First-principles data

RuTe2 in Pa-3, +2% biaxial strain in the (001) plane
functional: PET-OMat-S (machine-learned potential)
volume: 23.1 Å³/atom
expt.: unstrained RuTe2 (Pa-3): volume 21.75 Å³/atom (diffraction)

ordered Ba₀.₇₅Sr₀.₂₅Te in Pm3̄m, cubic, +2% [110] uniaxial strain
functional: LDA
volume: 39.6 Å³/atom

In2Sn5 in C2/m, -1% uniaxial strain along [100]
functional: PBE
density of states within about 0.2 eV of the Fermi level: 0.529 states/eV per atom

B1 magnesium sulfide, ε_biax = +3% in the (001) plane
functional: GW (G0W0@PBE)
theoretical smallest direct gap: 4.627 eV

BiBr3, sheet
functional: optB88-vdW
electron affinity: 4.56 eV

intermetallic MoNbCo₆ in P6̄m2, hexagonal
functional: PET-OMat-S (machine-learned potential)
remark: without LO-TO splitting
highest zone-center phonon frequency: 282 cm-1

body-centered cubic niobium
functional: SCAN
density of states within about 0.2 eV of the Fermi level: 1.485 states/eV per atom
mean Fermi velocity: 5.709 10⁵ m/s
elastic constant C11: 245.7 GPa
elastic constant C12: 141.2 GPa
elastic constant C44: -5.93 GPa
expt.: C11 246.5 GPa (bcc, single crystal, 300 K), C12 134 GPa (single crystal, 298 K, adiabatic), C44 28.7 GPa (single crystal, 300 K)

trigonal GST-147
functional: rev-vdW-DF2
volume: 31.6 Å³/atom

trigonal tellurium in P3₂21, trigonal
functional: PBEsol+D3(BJ)
volume: 30.8 Å³/atom
expt.: volume 34.00 Å³/atom (diffraction)

antifluorite copper(I) selenide in Fm3̄m, cubic
functional: AM05
formation energy: 0.15 eV/atom
expt.: formation enthalpy -55 kJ/mol (α cubic)

SnRbClI₂ in P4/mmm, tetragonal, at p = 4 GPa
functional: PET-OMAD-S (machine-learned potential)
volume: 35.3 Å³/atom

B2 AuMn in Pm3̄m, cubic
functional: r2SCAN
density of states within about 0.4 eV of the Fermi level: 0.432 states/eV per atom
largest spin moment on one atom: 4.178 μB
expt.: AuMn (distorted CsCl type, P4/mmm): ordered moment 3.5 μB (for Mn)

NiAu₂O₄ (nickel gold oxide) in I4₁/a, tetragonal
functional: PBE
remark: doubtful
density of states within about 0.4 eV of the Fermi level: 0.418 states/eV per atom

Si4C3Ge in P3m1
functional: LDA
remark: doubtful: it includes the strain energy of another functional's geometry
formation energy: 0.04 eV/atom

Na3OCl in Pm-3m, -2% biaxial strain in the (111) plane
functional: TASK
mean electron effective mass: 0.46 m_e

ordered AlAs₀.₅Sb₀.₅ in R3m, rhombohedral
functional: PBE+D3(BJ)
lowest optical phonon at the zone centre (negative if imaginary): 56.17 cm⁻¹

TaW₅N₆ (tantalum tungsten nitride) in Pm, monoclinic, ε_biax = +1.6% in the (001) plane
functional: r2SCAN
longest distance from W to its first shell of neighbours: 2.299 Å
strain normal to the (001) plane: -1.354 %

TaSnPt₂Te₈ (tantalum tin platinum telluride) in P2/m, monoclinic, ε_biax = -0.75% in the (001) plane
functional: r2SCAN+D3(BJ)
volume: 27.6 Å³/atom

Si3Ge3N8 in R3
functional: PET-MAD-S 1.6 (machine-learned potential)
shear modulus (Hill average): 133.4 GPa
Young's modulus (Hill average): 338.5 GPa
elastic constant C11: 458.4 GPa
elastic constant C12: 152.3 GPa
elastic constant C13: 116.9 GPa
elastic constant C33: 503.5 GPa

intermetallic FeCo₂Ni₃ in C2/m, monoclinic
functional: PET-OMat-S (machine-learned potential)
volume: 11.0 Å³/atom

ordered Ta₀.₅Nb₀.₅P in Imm2, orthorhombic, ε_biax = -1% in the (010) plane
functional: LDA
energy relative to the unstrained cell: 3.618 meV/atom
mean in-plane stress, positive in tension: -3.577 GPa

Sn2Zn3O5 in Imm2
functional: PBE+D3(BJ)
remark: doubtful: it includes the strain energy of another functional's geometry
formation energy: -1.22 eV/atom

Ca2Mg4AsBi3 in Cm, +2.4% uniaxial strain along [001], other dimensions held
functional: SCAN
hole mass (harmonic mean over directions): 0.114 m_e

Co₂YSi₂ (cobalt yttrium silicide) in I4/mmm, tetragonal, in the Co₂HfSi₂ lattice
functional: PBE
resistivity times mean free path, ρλ (along c): 10.15 10⁻¹⁶ Ω m²